Computed values

Q: What does EAM (force field) give for D022 Al$_3$Ta [I4/mmm]?
A: The volume is 16.8 Å³ per atom.
In experiments on Al3Ta (I4/mmm), the volume is 15.75 Å³/atom (293 K, diffraction).

Q: What does GGA-PBE give for SnFeBa$_2$O$_6$ [Cmmm]?
A: The volume is 13.9 Å³ per atom.